Calculated properties

scheelite-type strontium molybdate | Boltzmann equation in the hybrid HSE06 | relative coherence contribution to the lattice thermal conductivity at 300 K (BTE, HSE06) 9.43 % | κph anisotropy ratio (max/min, 300 K, HSE06-BTE) 1.16 | lowest directional lattice thermal conductivity at 300 K from the Boltzmann transport equation with HSE06 2.75 W m-1 K-1 | average phonon linewidth-to-frequency ratio at 300 K from the Boltzmann transport equation with HSE06 2.26 % | Tr(κph)/3 at 300 K at the HSE06 level 3.04 W m-1 K-1; vs measured: thermal conductivity = 4.2 W/(m K) (in the basal plane, 300 K)
MgZn3O4 (magnesium zinc oxide) (No. 156) | Boltzmann equation in the hybrid HSE06 | relative coherence contribution to the lattice thermal conductivity at 300 K (BTE, HSE06) 0.44 % | κph anisotropy ratio (max/min, 300 K, HSE06-BTE) 1.49 | lowest directional lattice thermal conductivity at 300 K from the Boltzmann transport equation with HSE06 29.90 W m-1 K-1 | average phonon linewidth-to-frequency ratio at 300 K from the Boltzmann transport equation with HSE06 0.84 % | Tr(κph)/3 at 300 K at the HSE06 level 39.7 W m-1 K-1
Cu2CdSiSe4 (Pmn21) | Boltzmann equation in the hybrid HSE06 | relative coherence contribution to the lattice thermal conductivity at 300 K (BTE, HSE06) 4.25 % | κph anisotropy ratio (max/min, 300 K, HSE06-BTE) 1.43 | lowest directional lattice thermal conductivity at 300 K from the Boltzmann transport equation with HSE06 2.30 W m-1 K-1 | average phonon linewidth-to-frequency ratio at 300 K from the Boltzmann transport equation with HSE06 3.66 % | Tr(κph)/3 at 300 K at the HSE06 level 2.91 W m-1 K-1
In2AlP3 (indium aluminum phosphide) (No. 119) | Boltzmann equation in the hybrid HSE06 | relative coherence contribution to the lattice thermal conductivity at 300 K (BTE, HSE06) 0.25 % | κph anisotropy ratio (max/min, 300 K, HSE06-BTE) 1.42 | lowest principal lattice thermal conductivity κ_lat at T = 300 K with the HSE06 hybrid functional 28.6 W m-1 K-1 | average phonon linewidth-to-frequency ratio at 300 K from the Boltzmann transport equation with HSE06 0.46 % | average κL at 300 K (HSE06, BTE) 36.52 W m-1 K-1
Ca3MnO4 (calcium manganese oxide) (No. 12) | Boltzmann equation in the hybrid HSE06 | relative coherence contribution to the lattice thermal conductivity at 300 K (BTE, HSE06) 13.00 % | average phonon linewidth-to-frequency ratio at 300 K from the Boltzmann transport equation with HSE06 5.50 %
scandium oxysulfide (Sc2O2S) (No. 164) | Boltzmann equation in the hybrid HSE06 | relative coherence contribution to the lattice thermal conductivity at 300 K (BTE, HSE06) 1.00 % | κph anisotropy ratio (max/min, 300 K, HSE06-BTE) 1.46 | lowest directional lattice thermal conductivity at 300 K from the Boltzmann transport equation with HSE06 10.95 W m-1 K-1 | average phonon linewidth-to-frequency ratio at 300 K from the Boltzmann transport equation with HSE06 1.30 % | Tr(κph)/3 at 300 K at the HSE06 level 14.3 W m-1 K-1
inverse spinel nickel ferrite (No. 74) | Boltzmann equation in the hybrid HSE06 | relative coherence contribution to the lattice thermal conductivity at 300 K (BTE, HSE06) 1.80 % | average phonon linewidth-to-frequency ratio at 300 K from the Boltzmann transport equation with HSE06 1.39 %
CsPt4O8 (cesium platinum oxide) (No. 12) | Boltzmann equation in the hybrid HSE06 | relative coherence contribution to the lattice thermal conductivity at 300 K (BTE, HSE06) 1.87 % | average phonon linewidth-to-frequency ratio at 300 K from the Boltzmann transport equation with HSE06 0.73 %
Zr3Al3N (zirconium aluminum nitride) (No. 227) | Boltzmann equation in the hybrid HSE06 | relative coherence contribution to the lattice thermal conductivity at 300 K (BTE, HSE06) 3.32 % | average phonon linewidth-to-frequency ratio at 300 K from the Boltzmann transport equation with HSE06 0.52 %
ZnMgSi2P4 (No. 82) | Boltzmann equation in the hybrid HSE06 | relative coherence contribution to the lattice thermal conductivity at 300 K (BTE, HSE06) 0.58 % | κph anisotropy ratio (max/min, 300 K, HSE06-BTE) 1.00 | lowest directional lattice thermal conductivity at 300 K from the Boltzmann transport equation with HSE06 19.54 W m-1 K-1 | average phonon linewidth-to-frequency ratio at 300 K from the Boltzmann transport equation with HSE06 0.69 % | Tr(κph)/3 at 300 K at the HSE06 level 19.55 W m-1 K-1
TaSb3O8 (No. 7) | Boltzmann equation in the hybrid HSE06 | relative coherence contribution to the lattice thermal conductivity at 300 K (BTE, HSE06) 16.73 % | maximum-to-minimum directional phonon thermal conductivity ratio at 300 K from HSE06 1.54 | lowest principal lattice thermal conductivity κ_lat at T = 300 K with the HSE06 hybrid functional 2.66 W m-1 K-1 | mode-averaged phonon linewidth normalized by frequency at 300 K with the HSE06 hybrid functional 2.6 % | average κL at 300 K (HSE06, BTE) 3.36 W m-1 K-1
Ca3UO6 (R-3) | Boltzmann equation in the hybrid HSE06 | relative coherence contribution to the lattice thermal conductivity at 300 K (BTE, HSE06) 8.53 % | κph anisotropy ratio (max/min, 300 K, HSE06-BTE) 1.01 | lowest directional lattice thermal conductivity at 300 K from the Boltzmann transport equation with HSE06 5.51 W m-1 K-1 | mode-averaged phonon linewidth normalized by frequency at 300 K with the HSE06 hybrid functional 1.9 % | Tr(κph)/3 at 300 K at the HSE06 level 5.55 W m-1 K-1
BaLu2O4 (barium lutetium oxide) (No. 63) | Boltzmann equation in the hybrid HSE06 | relative coherence contribution to the lattice thermal conductivity at 300 K (BTE, HSE06) 5.00 % | κph anisotropy ratio (max/min, 300 K, HSE06-BTE) 1.65 | lowest principal lattice thermal conductivity κ_lat at T = 300 K with the HSE06 hybrid functional 5.62 W m-1 K-1 | average phonon linewidth-to-frequency ratio at 300 K from the Boltzmann transport equation with HSE06 2.50 % | average κL at 300 K (HSE06, BTE) 6.95 W m-1 K-1
iron chromium sulfide (FeCr2S4) (No. 12) | Boltzmann equation in the hybrid HSE06 | relative coherence contribution to the lattice thermal conductivity at 300 K (BTE, HSE06) 2.65 % | average phonon linewidth-to-frequency ratio at 300 K from the Boltzmann transport equation with HSE06 1.44 %
LaCuTe2 (P3m1) | Boltzmann equation in the hybrid HSE06 | relative coherence contribution to the lattice thermal conductivity at 300 K (BTE, HSE06) 3.00 % | κph anisotropy ratio (max/min, 300 K, HSE06-BTE) 1.21 | lowest directional lattice thermal conductivity at 300 K from the Boltzmann transport equation with HSE06 1.99 W m-1 K-1 | average phonon linewidth-to-frequency ratio at 300 K from the Boltzmann transport equation with HSE06 2.70 % | average κL at 300 K (HSE06, BTE) 2.27 W m-1 K-1 | average lattice thermal conductivity at 300 K for a grain size of 20 nm (HSE06) 0.920 W m-1 K-1
LiY2TlO (P4/mmm) | Boltzmann equation in the hybrid HSE06 | relative coherence contribution to the lattice thermal conductivity at 300 K (BTE, HSE06) 2.71 % | average phonon linewidth-to-frequency ratio at 300 K from the Boltzmann transport equation with HSE06 2.93 %
TlMn2S4 (thallium manganese sulfide) (No. 10) | Boltzmann equation in the hybrid HSE06 | relative coherence contribution to the lattice thermal conductivity at 300 K (BTE, HSE06) 5.56 % | average phonon linewidth-to-frequency ratio at 300 K from the Boltzmann transport equation with HSE06 6.78 %
alpha-strontium metasilicate (No. 15) | Boltzmann equation in the hybrid HSE06 | relative coherence contribution to the lattice thermal conductivity at 300 K (BTE, HSE06) 15.15 % | κph anisotropy ratio (max/min, 300 K, HSE06-BTE) 1.40 | lowest directional lattice thermal conductivity at 300 K from the Boltzmann transport equation with HSE06 2.06 W m-1 K-1 | mode-averaged phonon linewidth normalized by frequency at 300 K with the HSE06 hybrid functional 2.8 % | average κL at 300 K (HSE06, BTE) 2.36 W m-1 K-1
ZnGeS3O12 (No. 161) | Boltzmann equation in the hybrid HSE06 | relative coherence contribution to the lattice thermal conductivity at 300 K (BTE, HSE06) 44.87 % | maximum-to-minimum directional phonon thermal conductivity ratio at 300 K from HSE06 1.49 | lowest principal lattice thermal conductivity κ_lat at T = 300 K with the HSE06 hybrid functional 1.18 W m-1 K-1 | mode-averaged phonon linewidth normalized by frequency at 300 K with the HSE06 hybrid functional 5.6 % | average κL at 300 K (HSE06, BTE) 1.38 W m-1 K-1
monoclinic HfO2 (P21/c) | Boltzmann equation in the hybrid HSE06 | relative coherence contribution to the lattice thermal conductivity at 300 K (BTE, HSE06) 2.90 % | κph anisotropy ratio (max/min, 300 K, HSE06-BTE) 1.28 | lowest directional lattice thermal conductivity at 300 K from the Boltzmann transport equation with HSE06 10.33 W m-1 K-1 | average phonon linewidth-to-frequency ratio at 300 K from the Boltzmann transport equation with HSE06 1.42 % | average κL at 300 K (HSE06, BTE) 12.15 W m-1 K-1 | average lattice thermal conductivity at 300 K for a grain size of 20 nm (HSE06) 5.19 W m-1 K-1; vs measured: thermal conductivity = 1.67 W/(m K) (monoclinic, 311 K)
orthorhombic zinc germanium nitride | Boltzmann equation in the hybrid HSE06 | relative coherence contribution to the lattice thermal conductivity at 300 K (BTE, HSE06) 0.34 % | κph anisotropy ratio (max/min, 300 K, HSE06-BTE) 1.08 | lowest directional lattice thermal conductivity at 300 K from the Boltzmann transport equation with HSE06 62.46 W m-1 K-1 | average phonon linewidth-to-frequency ratio at 300 K from the Boltzmann transport equation with HSE06 0.72 % | Tr(κph)/3 at 300 K at the HSE06 level 64.8 W m-1 K-1
SrGaN (P4/nmm) | Boltzmann equation in the hybrid HSE06 | relative coherence contribution to the lattice thermal conductivity at 300 K (BTE, HSE06) 3.80 % | mode-averaged phonon linewidth normalized by frequency at 300 K with the HSE06 hybrid functional 2.6 %
α-boron suboxide | Boltzmann equation in the hybrid HSE06 | relative coherence contribution to the lattice thermal conductivity at 300 K (BTE, HSE06) 0.21 % | κph anisotropy ratio (max/min, 300 K, HSE06-BTE) 1.36 | lowest directional lattice thermal conductivity at 300 K from the Boltzmann transport equation with HSE06 217.86 W m-1 K-1 | average phonon linewidth-to-frequency ratio at 300 K from the Boltzmann transport equation with HSE06 0.11 % | average κL at 300 K (HSE06, BTE) 270.13 W m-1 K-1 | average lattice thermal conductivity at 300 K for a grain size of 20 nm (HSE06) 19.41 W m-1 K-1
NaBiTe2 (R-3m) | Boltzmann equation in the hybrid HSE06 | relative coherence contribution to the lattice thermal conductivity at 300 K (BTE, HSE06) 18.60 % | κph anisotropy ratio (max/min, 300 K, HSE06-BTE) 1.85 | lowest directional lattice thermal conductivity at 300 K from the Boltzmann transport equation with HSE06 0.57 W m-1 K-1 | average phonon linewidth-to-frequency ratio at 300 K from the Boltzmann transport equation with HSE06 7.20 % | Tr(κph)/3 at 300 K at the HSE06 level 0.886 W m-1 K-1; vs measured: NaBiTe2 (alloy, Fm-3m): thermal conductivity = 0.64 W/(m K) (300 K)
Y2BeO4 (yttrium beryllium oxide) (No. 62) | Boltzmann equation in the hybrid HSE06 | relative coherence contribution to the lattice thermal conductivity at 300 K (BTE, HSE06) 13.00 % | κph anisotropy ratio (max/min, 300 K, HSE06-BTE) 1.41 | lowest directional lattice thermal conductivity at 300 K from the Boltzmann transport equation with HSE06 3.44 W m-1 K-1 | average phonon linewidth-to-frequency ratio at 300 K from the Boltzmann transport equation with HSE06 4.30 % | average κL at 300 K (HSE06, BTE) 3.97 W m-1 K-1 | average lattice thermal conductivity at 300 K for a grain size of 20 nm (HSE06) 2.14 W m-1 K-1
Zr3O3N2 (No. 63) | Boltzmann equation in the hybrid HSE06 | relative coherence contribution to the lattice thermal conductivity at 300 K (BTE, HSE06) 2.80 % | κph anisotropy ratio (max/min, 300 K, HSE06-BTE) 1.40 | lowest directional lattice thermal conductivity at 300 K from the Boltzmann transport equation with HSE06 12.77 W m-1 K-1 | average phonon linewidth-to-frequency ratio at 300 K from the Boltzmann transport equation with HSE06 1.59 % | average κL at 300 K (HSE06, BTE) 15.66 W m-1 K-1 | average lattice thermal conductivity at 300 K for a grain size of 20 nm (HSE06) 4.86 W m-1 K-1
Sc2GeTe4 (No. 12) | Boltzmann equation in the hybrid HSE06 | relative coherence contribution to the lattice thermal conductivity at 300 K (BTE, HSE06) 21.73 % | κph anisotropy ratio (max/min, 300 K, HSE06-BTE) 1.33 | lowest principal lattice thermal conductivity κ_lat at T = 300 K with the HSE06 hybrid functional 0.79 W m-1 K-1 | average phonon linewidth-to-frequency ratio at 300 K from the Boltzmann transport equation with HSE06 6.48 % | average κL at 300 K (HSE06, BTE) 0.90 W m-1 K-1
ZnBeGe2As4 (No. 121) | Boltzmann equation in the hybrid HSE06 | relative coherence contribution to the lattice thermal conductivity at 300 K (BTE, HSE06) 0.27 % | average phonon linewidth-to-frequency ratio at 300 K from the Boltzmann transport equation with HSE06 0.38 %
dolomite-type barium titanium borate (No. 148) | Boltzmann equation in the hybrid HSE06 | relative coherence contribution to the lattice thermal conductivity at 300 K (BTE, HSE06) 13.37 % | κph anisotropy ratio (max/min, 300 K, HSE06-BTE) 3.23 | lowest directional lattice thermal conductivity at 300 K from the Boltzmann transport equation with HSE06 1.30 W m-1 K-1 | mode-averaged phonon linewidth normalized by frequency at 300 K with the HSE06 hybrid functional 3.6 % | average κL at 300 K (HSE06, BTE) 3.24 W m-1 K-1
lithium orthotitanate (Li4TiO4) (No. 63) | Boltzmann equation in the hybrid HSE06 | relative coherence contribution to the lattice thermal conductivity at 300 K (BTE, HSE06) 9.00 % | κph anisotropy ratio (max/min, 300 K, HSE06-BTE) 1.43 | lowest principal lattice thermal conductivity κ_lat at T = 300 K with the HSE06 hybrid functional 7.50 W m-1 K-1 | average phonon linewidth-to-frequency ratio at 300 K from the Boltzmann transport equation with HSE06 2.40 % | average κL at 300 K (HSE06, BTE) 8.89 W m-1 K-1
Al2Si2O7 (No. 15) | Boltzmann equation in the hybrid HSE06 | relative coherence contribution to the lattice thermal conductivity at 300 K (BTE, HSE06) 2.55 % | κph anisotropy ratio (max/min, 300 K, HSE06-BTE) 1.15 | lowest directional lattice thermal conductivity at 300 K from the Boltzmann transport equation with HSE06 20.47 W m-1 K-1 | average phonon linewidth-to-frequency ratio at 300 K from the Boltzmann transport equation with HSE06 0.75 % | Tr(κph)/3 at 300 K at the HSE06 level 21.69 W m-1 K-1
Sc6WO12 (scandium tungsten oxide) (No. 148) | Boltzmann equation in the hybrid HSE06 | relative coherence contribution to the lattice thermal conductivity at 300 K (BTE, HSE06) 14.49 % | κph anisotropy ratio (max/min, 300 K, HSE06-BTE) 1.29 | lowest directional lattice thermal conductivity at 300 K from the Boltzmann transport equation with HSE06 5.23 W m-1 K-1 | mode-averaged phonon linewidth normalized by frequency at 300 K with the HSE06 hybrid functional 2.8 % | Tr(κph)/3 at 300 K at the HSE06 level 5.73 W m-1 K-1